Computed values

AlB₃N₄ (P6̄m2)
functional: r²SCAN+D4
volume: 10.7 Å³ per atom

GeSc2Se2Te2 (I-4m2)
functional: PET-OMAD-S (machine-learned potential)
volume: 25.6 Å³ per atom

BiZn₃PAs₂ (P6̄m2)
functional: LDA
volume: 25.3 Å³ per atom

CdZnS2 (P3m1)
functional: PET-OMAD-S+D3(BJ) (machine-learned potential)
volume: 21.3 Å³ per atom

Zr₂SrBaO₆ (P4/mmm)
functional: PET-OMat-S (machine-learned potential)
volume: 14.9 Å³ per atom

ZrSi₆C₄Ge₃ (R3m)
functional: PBE
volume: 14.9 Å³ per atom

B20 NiSi, +1.5% uniaxial strain along [110]
functional: PET-OMat-S (machine-learned potential)
volume: 11.5 Å³ per atom
measured: unstrained NiSi (Pnma): volume 12.10 Å³/atom (diffraction)

PbCoH₃ (Cmcm)
functional: LDA
volume: 10.4 Å³ per atom

FeCo₃ (Pm3̄m)
functional: PET-OMat-S (machine-learned potential)
volume: 11.1 Å³ per atom

NbAl5 (P6322), -1.6% uniaxial strain along [0001]
functional: AM05
volume: 15.9 Å³ per atom

FePt3 (P4/mmm), +1.6% uniaxial strain along [001]
functional: MEAM (force field)
volume: 14.2 Å³ per atom
measured: unstrained FePt3 (Pm-3m): volume 14.42 Å³/atom (diffraction)

ZnMgO₂ (Cm)
functional: rigid-ion Morse (force field)
volume: 11.8 Å³ per atom